Calculations on Na2PtO2 [Immm] with r²SCAN yield a volume of 13 Å³ per atom. In experiments on Na2PtO2 (Immm), the volume is 13.71 Å³/atom (diffraction). With r²SCAN, we obtain for FeNi2B3 [Cmcm] a volume of 8 Å³ per atom. Calculations on NbVO5 [P4/n] with r2SCAN+U yield a volume of 13 Å³ per atom. With r²SCAN, we obtain for Ba2Ir2Ge [Immm] a volume of 25 Å³ per atom.